## Ta, film, in (111) orientation,, thickness ~10 Å, Fe replacing the outermost Ta atoms
r2SCAN results
remark: doubtful
work function: 4.12 eV

## TiCrN2 [P4/mmm], (110) surface, 6.2 Å film
r2SCAN results
work function: 3.36 eV

## EuGe2-type CaSi2 [P-3m1], (11-20) surface, 3.9 Å film
PBEsol results
work function: 4.22 eV

## SnCuO₂ [P4mm], free-standing 2D crystal, 4 layers thick
LDA results
remark: doubtful
work function: 5.51 eV

## fluorite-type CoSi2 [Fm-3m], (111) surface, 15.3 Å film
PBE results
work function: 5.12 eV
expt.: CoSi2 (Fm-3m): work function = 4.77 eV (photoemission in ultrahigh vacuum)

## (010) AgAu surface [Pmmn], film thickness 6.1 Å
PBE+D3(BJ) results
work function: 4.69 eV

## (110) SnIn₆ surface [C2/m], film thickness 9.7 Å
revPBE results
work function: 3.74 eV

## (100) O'3-NiNaO₂ surface [C2/m], film thickness 10.0 Å
PBEsol results
work function: 5.18 eV

## (0001) hcp La surface, film thickness 9.1 Å
WC results
work function: 3.19 eV
expt.: La (phase not stated): work function = 3.3 eV (thermionic)

## (001) Au₂Pd surface [I4/mmm], film thickness 18.1 Å
PBE results
work function: 5.22 eV

## (101̄0) Hf₂CN surface [P3̄m1], film thickness 5.5 Å
r2SCAN results
work function: 3.55 eV

## In₂SbBi, silicon substituting for bismuth (site 2 of 3) in a sheet, 1 out of 6
LDA results
remark: doubtful
work function: 4.93 eV